Simulation summary

## BiO9SmW2 in Pnma, #62, on the r2SCAN structure
mTASK results
remark: 4f levels left out
calculated smallest direct gap: 4.29 eV

## tetragonal WSi2 in I4/mmm
BEEF-vdW results
formation energy from the elements: -0.32 eV atom⁻¹
experiment: formation enthalpy = -91.5 kJ/mol (tetragonal)

## trigonal I3Sb
GGA-PBE results
average volume per atom: 49.3 Å^3/atom
experiment: volume = 42.20 Å³/atom (diffraction)

## CoF2 in P42/mnm
rVV10 results
shear modulus of a randomly oriented polycrystal: 32.7 GPa
polycrystalline elastic modulus E: 89.3 GPa
ν_iso: 0.366
C11: 124 GPa
C12: 104 GPa
C13: 90.9 GPa
experiment: shear modulus = 39.2 GPa (single crystal, Voigt-Reuss-Hill average of measured single-crystal constants), Poisson's ratio = 0.347 (rutile, 298 K, Hill average from single-crystal elastic constants, ultrasonic pulse)